Computed values

When cesium hexachloroantimonate (CsSbCl₆) (R3̄m) is calculated with PBE0, the calculated smallest direct gap is 4.028 eV.
We ran MACE-MPA-0 (machine-learned potential) on Mg2SnS4 (Cmc21) (remark: without LO-TO splitting) and found that its highest zone-center phonon is 336 cm⁻¹. Experiment gives Mg2SnS4 (Pnma) a highest zone-centre phonon of 400 cm⁻¹ (Raman).
When magnesium tungsten nitride (MgWN₂) (P6₃/mmc) is calculated with GW (G0W0@HSE06), the calculated band gap is 1.8 eV.
When In2F3 (C2/m) (+1.5% biaxial strain in the (001) plane, other dimensions held) is calculated with HSE06+BSE, the binding energy of the lowest direct exciton is 0.574 eV and the energy of the lowest bright exciton is 2.417 eV.